DFT results

crystal, symmetry, case, method, remark, result, measured
Ag3Sb, "Pmm2, #25", -, r2SCAN, -, lowest q = 0 optical phonon frequency ν_opt (minus sign if imaginary) 47.74 cm^-1, -
NaAsF6, Fm-3m, -, PBEsol, -, density 2.658 g/cc; mean distance d_avg of the 6 nearest atoms from the As site 1.756 Å, -
TaPbSe2, P-6m2, -, r2SCAN, -, volume 24.5 Å^3/atom, volume = 23.96 Å³/atom (diffraction)
wurtzite ZnTe, P63mc, -2% uniaxial strain along [0001], PBEsol, -, volume 27.6 Å^3/atom, unstrained ZnTe (P63mc): volume = 27.59 Å³/atom (diffraction)
AlInO3, "R3m, #160", (11-20)-plane biaxial strain: -2%, AM05, -, volume 10.9 Å^3/atom, -
Cu2TaTi, "Fm-3m, #225", -, revPBE, -, E_f 0.09 eV per atom, -
PbNb3, "Pm-3n, #223", cell parameters taken from Nb3Al, LDA, "doubtful: the average over energy may be far from the value at the Fermi level itself, and can even change the other way", electronic DOS in a window of about ±0.2 eV centered on the Fermi energy 1.286 states/eV per atom, -
ordered Hf0.4Ti0.6N, "R-3m, #166", uniaxially strained by +1% along [0001], PBEsol, -, "electronic DOS in a window of about ±0.2 eV centered on the Fermi energy 0.384 states/eV per atom; strain energy per atom 1.149 meV atom⁻¹; uniaxial stress (+ tensile, − compressive) 3.847 GPa", -
PbSiP2, "P3m1, #156", -, PBE+D3, -, lowest q = 0 optical phonon frequency ν_opt (minus sign if imaginary) 60.71 cm^-1, -
δ-TiN, -, -, PBE, without LO-TO splitting, highest Γ-point phonon frequency 506 cm^-1, -
TiWN2, P4/mmm, -, rSCAN, -, electronic DOS in a window of about ±0.2 eV centered on the Fermi energy 0.546 states/eV per atom; mean magnitude of the group velocity on the Fermi surface 6.294 10⁵ m/s, -
VTaN2, "P-6, #174", uniaxially strained by +1.5% along [1-100], PBE, -, a 5.134 Å; c 5.632 Å; density 10.18 g/cc; mean distance to the closest neighbouring atom 2.019 Å; min. V–1NN distance 1.926 Å; maximum first-shell V–neighbour separation r_max 2.102 Å, -
AlGa2PAs2, "I-4m2, #119", (100)-plane biaxial strain: -2.4%, PBEsol+D3(BJ), -, volume 21.0 Å^3/atom, -
CoMn15, "Pm-3m, #221", -, PET-OMat-S (machine-learned potential), without LO-TO splitting, highest Γ-point phonon frequency 275 cm^-1, -
Cd2MgS2Se, "P3m1, #156", (11-20)-plane biaxial strain: -1.6%, HSE06@PBE, -, calculated band gap Eg 1.98 eV, -
CdSnSe2, "R-3m, #166", -, PBEsol, -, volume 24.2 Å^3/atom, -
ordered In0.5GaAl0.5O3, "Cm, #8", uniaxially strained by +1% along [010], PBEsol, -, volume 11.1 Å^3/atom, -
Cs2AgSbI6, Fm-3m, -, PW91, -, calculated direct band gap 1.363 eV, -
LaYB8C4, I4/mmm, -, PET-OMat-S (machine-learned potential), -, lowest q = 0 optical phonon frequency ν_opt (minus sign if imaginary) -123.1 cm^-1, -
VNb2TaC2, "Cm, #8", uniaxially strained by +3.6% along [100], MACE-MPA-0 (machine-learned potential), -, volume 13.4 Å^3/atom, -
ZrMnC, I-4m2, -, PET-OMat-S (machine-learned potential), without LO-TO splitting, highest Γ-point phonon frequency 703 cm^-1, -
Zn3Ca2O5, "R3m, #160", -, PBEsol, -, volume 13.9 Å^3/atom, -
ScAlAs2, R3m, -, PBE, -, electron band mass 0.91 m0, -
PdPt2Si, "Pmc2_1, #26", -, PET-OMAD-S (machine-learned potential), doubtful: the cell's symmetry or starting geometry may have kept it from a lower structure, volume 14.6 Å^3/atom, -